First-principles data

Crystal; Space group; experimental value; Theory; Cell volume per atom [Å^3/atom]
Gd3Ni3IrGa2; Imma; -; DFT-r2SCAN; 17
Cs3MgH5; I4/mcm; volume = 24.90 Å³/atom (diffraction); DFT-r2SCAN; 25
Mg2ZnSb2; P3m1; -; r²SCAN+rVV10; 24
LiNiGa2; Fm-3m; -; DFT-r2SCAN; 12
ZnMnCl4; Fdd2; -; r²SCAN+U; 22
Eu3CuBe2Ge3; P-6m2; -; DFT-r2SCAN; 21
ThOsCl; P-3m1; -; r²SCAN+rVV10; 26
UZr2TaC4; R3m; -; DFT-r2SCAN; 13
Ba6EuTe7; R-3; -; DFT-PBE; 43
Y3MgH4; P4/mmm; -; DFT-PBE; 16
TlAg2PO4; I-42m; -; DFT-HSE06; 15
CuMnF4; Cc; -; DFT-r2SCAN; 12